DFT results

1. zinc-blende CdS (F-43m): PBE average volume per atom 26 Å³ per atom [experimental value: volume = 24.81 Å³/atom (diffraction)]
2. CaCd2P2 (P-3m1), at 6 GPa: PBEsol average volume per atom 20 Å³ per atom [experimental value: CaCd2P2 (P-3m1) at ambient pressure: volume = 22.28 Å³/atom (diffraction)]
3. ZrNb5CN5 (P4mm), +0.8% uniaxial strain along [001]: PBEsol average volume per atom 11 Å³ per atom
4. MgCu3O4 (P-43m), at 12 GPa: vdW-DF-cx (remark: doubtful) average volume per atom 11 Å³ per atom
5. Pb2HfSnO6 (P4mm): MACE-MPA-0 (machine-learned potential) average volume per atom 14 Å³ per atom
6. Ni2Si2O7 (C2/m): PBE+U average volume per atom 11 Å³ per atom
7. B2 NiGa (Pm-3m): r²SCAN average volume per atom 12 Å³ per atom [experimental value: volume = 12.09 Å³/atom (diffraction)]
8. MgCd2SeTe2 (P3m1), -2.4% uniaxial strain along [1-100]: BLYP average volume per atom 35 Å³ per atom
9. Mn2Fe2PdNi3 (Pmmm), +1.5% uniaxial strain along [010]: MACE-MPA-0 (machine-learned potential) average volume per atom 12 Å³ per atom
10. ZrOHCl (Pmm2), +1.6% biaxial strain in the (001) plane: PBE average volume per atom 15 Å³ per atom
11. BaLu2V2O7 (Imm2): PBE+U average volume per atom 13 Å³ per atom
12. Mg4SSeTe2 (Pm), at 0.5 GPa: PET-OMAD-S (machine-learned potential) average volume per atom 28 Å³ per atom
13. cubic barium metatitanate, +1.5% uniaxial strain along [110]: PBEsol average volume per atom 13 Å³ per atom [experimental value: unstrained BaTiO3 (Pm-3m): volume = 12.89 Å³/atom (diffraction)]
14. Ca2MgPbGe2 (I-4): PBE average volume per atom 29 Å³ per atom
15. Pb3ZrTi2O9 (Pmm2): PBE average volume per atom 14 Å³ per atom
16. strontium magnesium niobate (Sr3MgNb2O9) (P-3m1): MACE-MPA-0+D3(BJ) (machine-learned potential) average volume per atom 13 Å³ per atom